DFT results

Crystal  Space group  System  Method  Remark  Result  experiment
Ga2Y4O  Cmce, #64  -  r2SCAN  -  calculated band gap 0.00 eV  -
Co4YGdB4  P4/mmm, #123  -  r2SCAN  -  average volume per atom 11.9 Å^3/atom  -
In3Ba7O2  Cmmm, #65  -  r2SCAN+rVV10  the magnetic order is undecided  maximum magnetic moment on an individual atom 0.16 μ_B; saturation magnetization 0.02 T; absolute spin polarisation at the Fermi level 33 %  -
(XeF2)(N2O4)  P-1  (011) surface  r2SCAN+rVV10  -  E_vac − E_VBM 7.59 eV  -
V3Sr2O9  Cc, #9  -  r2SCAN  -  maximum magnetic moment on an individual atom 0.68 μ_B; saturation magnetization 0.00 T; ferromagnetic stabilization energy relative to the lowest competing magnetic order -6 meV per magnetic atom  -
Mg5Pd2  P63/mmc  -  r2SCAN  -  average volume per atom 18.9 Å^3/atom  volume 18.86 Å³/atom (diffraction)
SrPd6Sn4  P-6m2  (11-21) surface  PBEsol  -  surface formation energy 1.11 J m⁻²  -
TlYP2Se6  P21  (102) surface  r2SCAN  -  surface formation energy 0.25 J m⁻²  -